Computed values

CaLaCuGa(110) (F-43m), d_slab = 12.8 Å by HSE12s (remark: doubtful: it includes the strain energy of another functional's geometry) => E_surf 0.82 J/m²
SrCuNiP2(100) (I-4m2), d_slab = 10.0 Å by r²SCAN => average nearest-neighbor distance ⟨dNN⟩ 2.423 angstrom, separation of the film's two opposite outermost atomic planes 8.361 angstrom, shortest interatomic distance 2.203 angstrom
PdCd (P4/mmm), neutral cadmium vacancy defect, Pd-rich case, periodic cell with 32 atoms by PET-MAD-S 1.6 (machine-learned potential) => defect formation energy 0.77 eV
BaNiO2 (Cmcm), iridium on the nickel site, 1 out of 8 by HSE => computed maximum gap around the Fermi energy 1.713 eV, computed E_gap (HOMO-LUMO) 1.713 eV, M_tot per cell 1 μ_B, largest atomic spin magnetic moment 0.505 μ_B
AlIn7P2Sb6 (Pm) by PET-OMat-S (machine-learned potential) => formation energy from the elements -0.10 eV atom⁻¹
AsS2 (P2_1) by r²SCAN+rVV10 => a-axis lattice constant 7.161 angstrom, lattice parameter b 10.02 angstrom, c-axis lattice parameter 7.919 angstrom, conventional-cell β 106.2 deg; vs experimental value: a = 7.916, b = 9.937, c = 7.118 Å (on the paper's own axes)
MgBi2F12 (P-1) by rVV10 => effective mass of electrons 0.86 m_e
SrPd4Bi2 (I4/mcm), neutral H interstitial, 28-atom cell by r²SCAN => maximum change in position of a host atom 0.207 angstrom